When Cd3ZnSe4 (P21) (+1.5% uniaxial strain along [001]) is calculated with r²SCAN, the volume is 27 Å³ per atom.
When ZrTiGe2 (Pmma) (-1% biaxial strain in the (001) plane) is calculated with MACE-MPA-0 (machine-learned potential) (remark: doubtful), the energy relative to the unstrained cell is 3.514 meV/atom and the mean in-plane stress, positive in tension is -3.256 GPa.
We ran r²SCAN on monoclinic In6PAs4Sb (Pm) (biaxial ε_∥ = +2%, (001) plane) and found that its lattice constant a is 7.686 Å, its lattice constant b is 4.435 Å, its lattice constant c is 10.54 Å, its density is 5.277 g/cm³, its mean distance to the nearest neighbour is 2.649 Å and its shortest distance from As to its first shell of neighbours is 2.639 Å.
We ran r²SCAN on tetragonal WGeSi (I4mm) (under 12 GPa) and found that its density of states within about 0.2 eV of the Fermi level is 0.088 states/eV per atom.
When cubic perovskite lead metastannate (Pm-3m) is calculated with GGA-PBEsol, the mean electron effective mass is 0.24 electron masses.
When tetragonal FeCo2Ni (P4/mmm) (at the lattice parameters of FePt2Ni) is calculated with GGA-PBE, the mean distance to the nearest neighbour is 2.669 Å and the mean distance from the Co site to its 12 nearest neighbours is 2.690 Å.
We ran r²SCAN on a two-dimensional (2D) nanosheet of MoVS4 and found that its density of states within about 0.2 eV of the Fermi level is 0.473 states/eV per atom.
When monoclinic ordered Ga0.375Al0.625N (Pm) is calculated with r²SCAN, the volume is 11 Å³ per atom.
When rhombohedral HfVCN (R3m) is calculated with r²SCAN, the formation energy is -1.2 eV per atom.
When trigonal Au2CuClBr2 (P3m1) is calculated with PW91 (remark: doubtful: it includes the strain energy of another functional's geometry), the formation energy is 0.0 eV per atom.
When Sr2ZrSnO6 (P4/m) (-1% biaxial strain in the (110) plane) is calculated with rigid-ion Morse (force field), the volume is 14 Å³ per atom.
We ran GGA-PBE on tetragonal CoGa3 (P4_2/mnm) and found that its density of states within about 0.4 eV of the Fermi level is 0.389 states/eV per atom.
When monoclinic VSnTe4 (P2/m) is calculated with r2SCAN+rVV10 (remark: doubtful: it includes the strain energy of another functional's geometry), the formation energy is -0.3 eV per atom.
When tetragonal Pb2MnHgO4 (P4/mmm) is calculated with LAK (remark: doubtful: it includes the strain energy of another functional's geometry), the formation energy is -1.4 eV per atom.
We ran GGA-PBE on Pb2Zr2N3F3 (Pmmm) (at 5 GPa) and found that its volume is 15 Å³ per atom.
We ran EAM (force field) on trigonal NiCuAl (P3m1) (remark: doubtful: it relaxed to a cell whose proportions differ from the given one's by over 8%; without LO-TO splitting) and found that its highest zone-center phonon frequency is 250 cm⁻¹.
When tetragonal LiAgIn2S4 (I-4) is calculated with GGA-PBEsol (remark: doubtful), the static dielectric constant is 9.
When orthorhombic ordered Ge0.875Si0.125 (Pmm2) (biaxial ε_∥ = +1.5%, (100) plane) is calculated with GGA-PBEsol (remark: without LO-TO splitting), the highest zone-center phonon frequency is 375 cm⁻¹.
We ran MACE-MPA-0 (machine-learned potential) on monoclinic ordered Mg0.375Zn0.625O (Pm) and found that its formation energy is -2.0 eV per atom.
When SnZrGe2Se8 (Pmm2) (at 8 GPa) is calculated with r2SCAN+rVV10, the calculated band gap is 0.0 eV.
We ran GGA-PBE on antiperovskite Sr3PbO (Pm-3m) (remark: doubtful) and found that its longitudinal speed of sound in a polycrystal is 3.843 km/s, its transverse speed of sound in a polycrystal is 2.405 km/s and its elastic Debye temperature is 256.9 K.
We ran GGA-PBEsol on rhombohedral LaSbIn2O6 (R32) and found that its mean electron effective mass is 0.62 electron masses.
When B2 TiZn (biaxial ε_∥ = -1.6%, (001) plane) is calculated with PET-MAD-S 1.6 (machine-learned potential), the energy relative to the unstrained cell is 0.745 meV/atom and the mean in-plane stress, positive in tension is -0.336 GPa.
Experimentally, InTe (Fm-3m) has a volume of 29.22 Å³/atom (diffraction). When tetragonal indium(II) telluride is calculated with LAK, the volume is 37 Å³ per atom.
We ran GFN1-xTB (tight binding) on monoclinic Si8CGe7 (C2) (biaxial ε_∥ = +1.5%, (001) plane) and found that its hole mass (harmonic mean over directions) is 0.290 m_e, its energy relative to the unstrained cell is 4.373 meV/atom and its mean in-plane stress, positive in tension is 2.170 GPa.
When rhombohedral CoAl3 (R-3m) is calculated with GGA-PBEsol, the density is 4.139 g/cm³, the mean distance to the nearest neighbour is 2.516 Å, the lattice constant a is 2.805 Å, the lattice constant c is 24.71 Å and the mean distance from the Co site to its 6 nearest neighbours is 2.419 Å.
We ran HSE on tetragonal YSc4N5 (I4/m) and found that its calculated smallest direct gap is 1.602 eV.
When trigonal strontium metaplumbate (P3m1) is calculated with GGA-PBE (remark: doubtful), the density of states within about 0.2 eV of the Fermi level is 0.060 states/eV per atom.
We ran PET-OMat-S (machine-learned potential) on Li2CuI3 (P-3m1) and found that its lowest optical phonon at the zone centre (negative if imaginary) is -28.72 cm⁻¹.
When tetragonal SRO327 (I4/mmm) (uniaxial strain ∥ [001]: -1.2%) is calculated with GGA-PBEsol, the calculated band gap is 0.0 eV.
We ran GGA-PBE on C15 NaAu2 (biaxially strained by -1.5% in the (001) plane, cell otherwise fixed) and found that its lowest optical phonon at the zone centre (negative if imaginary) is 53.73 cm⁻¹.
Measurements on CdTe (F-43m) find an electronic permittivity of 7.1. We ran GGA-PBE on cubic cadmium(II) telluride (remark: doubtful) and found that its mean electronic relative permittivity is 9.639.